{"compound": "BBrMg2N2", "space_group": "#166", "method": "HSE06 hybrid DFT", "calculated E_gap [eV]": 4.02}
{"compound": "Na2P2Si", "space_group": "#72", "method": "HSE06 hybrid DFT", "calculated E_gap [eV]": 1.57}
{"compound": "sodium bromide (NaBr)", "space_group": "#194", "experiment": "NaBr (Fm-3m): band gap 7.1 eV", "method": "HSE06 hybrid DFT", "calculated E_gap [eV]": 5.19}
{"compound": "NbBO4", "space_group": "I41/amd", "method": "DD-r²SCANH with spin-orbit coupling", "calculated E_gap [eV]": 4.72}
{"compound": "HgCd3Te4", "space_group": "P-43m", "experiment": "Cd0.75Hg0.25Te (alloy, F-43m): optical gap 1.03 eV (film, electrodeposited, annealed at 300 C, optical absorption)", "method": "GW (G0W0@r²SCAN)", "calculated E_gap [eV]": 1.23}
{"compound": "SrSiO3", "space_group": "P-1", "method": "HSE06 hybrid DFT", "calculated E_gap [eV]": 6.19}
{"compound": "AlB2-type Ni2Th", "method": "r2SCAN meta-GGA", "calculated E_gap [eV]": 0.00}
{"compound": "AgSnF6", "space_group": "P-1", "method": "HSE06 hybrid DFT", "calculated E_gap [eV]": 2.88}
{"compound": "minyulite (KAl2(PO4)2F·4H2O)", "method": "HSE06 hybrid DFT", "calculated E_gap [eV]": 7.05}
{"compound": "AsNaSr", "space_group": "#189", "method": "HSE06 hybrid DFT", "calculated E_gap [eV]": 1.55}
{"compound": "ordered AlAs0.5P0.5", "space_group": "#115", "method": "HSE06 hybrid DFT", "calculated E_gap [eV]": 1.91}
{"compound": "KO2Y", "space_group": "#166", "method": "r2SCAN meta-GGA", "calculated E_gap [eV]": 4.55}
{"compound": "O10Sn3Sr4", "space_group": "#64", "method": "r²SCANh", "calculated E_gap [eV]": 4.36}
{"compound": "Zr9Mo4Ni", "space_group": "P63/mmc", "method": "r2SCAN meta-GGA", "calculated E_gap [eV]": 0.00}
{"compound": "CaHgS4Zn2", "space_group": "#121", "method": "HSE06 hybrid DFT", "calculated E_gap [eV]": 2.64}
{"compound": "brownmillerite In2O5Sr2", "space_group": "#46", "method": "DD-RSH-CAM with spin-orbit coupling", "calculated E_gap [eV]": 3.55}
{"compound": "Mg2SnSiP4", "space_group": "I-4", "method": "HSE06 hybrid DFT", "calculated E_gap [eV]": 2.34}
{"compound": "Ge3Te4", "space_group": "#166", "method": "r2SCAN meta-GGA", "calculated E_gap [eV]": 0.00}
{"compound": "Sb3AsTe3", "space_group": "P21/m", "method": "HSE06 hybrid DFT", "calculated E_gap [eV]": 0.00}
{"compound": "CaAl2Si2-type As2BaMg2", "method": "HSE06 hybrid DFT", "calculated E_gap [eV]": 1.68}
{"compound": "PbZrO4", "space_group": "I41/a", "method": "HSEsol", "calculated E_gap [eV]": 3.25}
{"compound": "rhombohedral AlBiO3", "method": "G0W0 with spin-orbit coupling", "calculated E_gap [eV]": 3.90}
{"compound": "O7Ti2V2", "space_group": "#2", "method": "r²SCAN+U", "calculated E_gap [eV]": 1.14}
{"compound": "RbH3P2O6", "space_group": "P-1", "method": "HSE06 hybrid DFT", "calculated E_gap [eV]": 7.49}
{"compound": "Tl2Ge2Se5", "space_group": "C2/c", "experiment": "Tl2Ge2Se5 (monoclinic): band gap 2.0 eV", "method": "HSE06 hybrid DFT", "calculated E_gap [eV]": 2.12}
{"compound": "CuLiTe", "space_group": "#216", "method": "r2SCAN meta-GGA", "calculated E_gap [eV]": 1.40}
{"compound": "Pt2S3Tl", "space_group": "#164", "method": "HSE06 hybrid DFT", "calculated E_gap [eV]": 1.58}
{"compound": "Be2Si2AsP3", "space_group": "C2", "method": "HSE06 hybrid DFT", "calculated E_gap [eV]": 1.66}
{"compound": "rubidium hexafluoroscandate (Rb3ScF6)", "space_group": "#225", "method": "r²SCAN+rVV10", "calculated E_gap [eV]": 7.05}
{"compound": "YAlO3", "space_group": "Pnma", "method": "G0W0 with spin-orbit coupling", "calculated E_gap [eV]": 8.35}
{"compound": "h-boron nitride", "experiment": "band gap 6.4 eV (hexagonal, approximate)", "method": "r²SCAN+rVV10", "calculated E_gap [eV]": 4.72}
{"compound": "Bi2CaMg2", "space_group": "#164", "method": "HSE06 hybrid DFT", "calculated E_gap [eV]": 1.13}